DFT results

At the BEEF-vdW level, a Te_Se center (3-fold site) in LaZr4Se8 (R-3m) (substituted fraction x = 1/16) (remark: doubtful: it includes the strain energy of another functional's geometry) shows a substitutional energy of 0.76 eV.
At the PBEsol level, Hf3Mo2Pd (Cmmm) shows a formation energy from the elements of -0.29 eV atom⁻¹.
According to r²SCAN, Ru2FeAl (R-3m) has a mean density of states in a window of roughly ±0.4 eV centred on E_F of 0.547 states/eV per atom and a maximum atom-resolved spin moment of 3.057 μB.
At the rev-vdW-DF2 level, Cu6Zn6In (C2/m) shows a mean density of states in a window of roughly ±0.4 eV centred on E_F of 0.222 states/eV per atom.
At the PBEsol level, RuPdGeSi (Pmn2_1) (remark: without LO-TO splitting) shows a highest optical phonon frequency at Γ of 411 cm-1.
According to PBEsol, a Rh_Co^0 center (next to 11 Co and 1 Rh) in RhCo8 (I4/mmm) (supercell of 27 atoms) has a mean density of states in a window of roughly ±0.4 eV centred on E_F of 1.281 states/eV per atom, a spin polarization near the Fermi level of -36.79 % and a maximum atom-resolved spin moment of 1.724 μB.
According to HSE06, a V_Si^0 center (next to 1 Ge, 1 Si and 2 Sn) in Si2GeSn (Imm2) (supercell of 32 atoms) has a mean density of states in a window of roughly ±0.4 eV centred on E_F of 0.120 states/eV per atom.
At the r²SCAN level, a neutral Cd vacancy (site 2 of 3) in Mg3Cd4ZnO8 (Pmm2) (32-atom cell) (remark: doubtful: the moment doesn't fit the electron count, so bands are partly filled on this k-mesh) shows a cell spin magnetic moment of 1.75 μB and a maximum atom-resolved spin moment of 0.246 μB.
According to r2SCAN+rVV10, LiPoO2Br (P2_1/m) (remark: doubtful) has a hole effective mass m_h* harmonically averaged over directions of 2.089 mₑ.
According to HSE06, ilmenite-type calcium stannate has a mean atomic volume of 13.3 Å³ per atom. Measurements on it find a volume of 13.29 Å³/atom (diffraction).
At the HSE06 level, the (110) surface of NbNi2Al3 (P4/mmm) (8.1 Å film) (remark: doubtful: it includes the strain energy of another functional's geometry) shows a surface energy σ of 1.91 J/m².
According to r²SCAN, a Li_Mg center in Cs2SrMgBi2 (P-4m2) (substituted fraction x = 1/4) has a cell spin magnetic moment of 1 μB and a maximum atom-resolved spin moment of 0.120 μB.
According to LDA, the lithium oxide (001) surface (P4_2/mnm) (film thickness 9.2 Å) has a calculated electronic band gap of 3.14 eV. In the lab, bulk Li2O (Fm-3m) shows a band gap of 8.0 eV (single crystal).
At the PET-OMAD-S (machine-learned potential) level, the GeSi4 (101) surface (I4_1/amd) (slab thickness 11.5 Å, H-passivated) shows an E_surf with the bulk solid and H2 molecules as reference states of 0.174 J/m².
At the HSE06 level, an As_Te center (site 3 of 3) in Hg5SSeTe3 (Cm) (substituted fraction x = 1/9) (remark: doubtful: it includes the strain energy of another functional's geometry) shows a substitutional energy of 1.16 eV.
At the HSEsol level, a Nb_Ta center in ScTa2Fe9 (C2/m) (substituted fraction x = 1/6) shows a mean density of states in a window of roughly ±0.4 eV centred on E_F of 0.399 states/eV per atom, a spin polarization near the Fermi level of 5.96 %, a cell spin magnetic moment of 57.52 μB and a maximum atom-resolved spin moment of 2.800 μB.